Crystal	Symmetry	System	measured	Theory	Remark	Result
tetragonal AgCuZnGeTe4	I-4	-	-	HSE06	-	calculated bandgap 0.4 eV
tetragonal Ca2Ce2H9	I4/mmm	-	-	r²SCAN	-	density ρ 3.76 g cm⁻³; ΔE vs. competing phases 20 meV per atom; cohesive energy 3.20 eV atom⁻¹; DOS(E_F) 0.13 per eV per atom
hexagonal Mg2Mn3O8(10-10) slab	P6_3mc	-	-	r²SCAN+U	-	surface energy σ 1.3 J/m^2
KBaAlH6	Pnma	-	-	r²SCAN	-	calculated bandgap 3.4 eV
InSiTe3	P-31m	-	-	the Wannier-Mott model (on r²SCAN's masses and permittivity)	by the Wannier-Mott model	calculated exciton binding energy E_b accounted for in the optical band gap 0.03 eV
orthorhombic YNiH3	Cmcm	-	-	r²SCAN	-	highest magnetic moment on any atom 0.64 Bohr magnetons; magnetic polarization J 0.20 T; absolute DOS spin polarization at E_F 33 %; E(lowest non-FM order) − E(FM) 5 meV per magnetic atom
tetragonal Co2B	I4/mcm	-	-	r²SCAN	-	mean linear thermal expansion coefficient at 300 K within the full quasi-harmonic approximation (r2SCAN) 10.1 10⁻⁶/K; percentage of the positive CTE contribution offset by negative-Grüneisen modes at 300 K (r2SCAN) 0.00 %
tetragonal Cs2CrF6	I4/mmm	-	Cs2CrF6 (Fm-3m): volume 20.40 Å³/atom (diffraction)	the RPA on the volume (on r²SCAN's orbitals)	-	RPA equilibrium volume 19.61 Å³/atom
orthorhombic Ce3Ni6Ga5	Immm	-	-	r²SCAN	the magnetic order is undecided	total magnetic moment per atom 0.0 μ_B/atom
monoclinic Mn4Fe2Ga3	C2/m	-	-	r²SCAN	-	formation enthalpy -0.1 eV atom⁻¹
orthorhombic Ni2HfSi	Pnma	-	-	r²SCAN	-	cell volume per atom 13 Å³/atom
hexagonal ScPdSb	P6_3/mmc	-	-	r²SCAN	-	total magnetic moment per atom 0.0 μ_B/atom
monoclinic Mg2Si2As3P	C2	-	-	HSE06	-	calculated bandgap 1.8 eV
orthorhombic Mg2SnGeN4	Pmn2_1	-	-	HSE06	-	calculated bandgap 2.7 eV
monoclinic Co2PS3	P2_1	-	-	r²SCAN	-	calculated bandgap 0.0 eV
cubic Ba2MgSeO6	Fm-3m	-	-	r²SCAN	-	compression modulus 131 GPa
LiGaSi	F-43m	(311) surface	-	r²SCAN	may be polar	surface energy σ 1.0 J/m^2
orthorhombic Mn2Pd3(151) slab	Cmcm	-	-	r²SCAN	-	work function Φ 4.6 eV
monoclinic Na2Sn2S3	C2/m	-	-	r²SCAN+rVV10	-	cell volume per atom 26 Å³/atom
rhombohedral Fe6Zn(11-20) slab	R-3m	-	-	r²SCAN	-	work function Φ 4.7 eV
cubic YMn7O12	Im-3	-	-	r²SCAN+U	-	shear modulus 65 GPa; Young's modulus of elasticity 176 GPa
triclinic HAsO3	P-1	-	-	diffusion Monte Carlo on cohesion (with LDA's fixed nodes, against r²SCAN+rVV10)	-	DMC correction to the cohesive energy -0.05 eV atom⁻¹
MgS	F-43m	-	MgS (Fm-3m): volume 17.61 Å³/atom (diffraction)	r²SCAN	-	cell volume per atom 23 Å³/atom
BiSe2	C2/m	-	-	rev-vdW-DF2	-	formation enthalpy -0.3 eV atom⁻¹
La2MgGeO6	R-3	(10-14) surface	-	r²SCAN	-	surface energy σ 1.2 J/m^2
cubic TcNi7	Fm-3m	-	-	OFR2	-	total magnetic moment per atom 0.5 μ_B/atom
monoclinic Zr5NbC6	C2/m	-	-	r²SCAN	-	cell volume per atom 13 Å³/atom
ScGaO3	Pm-3m	-	-	HSE06	-	calculated bandgap 2.7 eV
ilmenite-type CdGeO3	-	-	-	HSE06	-	calculated E_g^dir 3.52 eV; calculated E_gap with SO coupling 3.36 eV
cubic Fe4Co8GaSi3	Pm-3m	-	-	r²SCAN	-	compression modulus 229 GPa
monoclinic SrAl2O4	C2	-	-	AFQMC on cohesion (against r²SCAN)	-	ΔE_coh (AFQMC − DFT) -0.04 eV atom⁻¹
monoclinic TaMoO5	C2/c	-	-	r²SCAN+U	-	formation enthalpy -2.5 eV atom⁻¹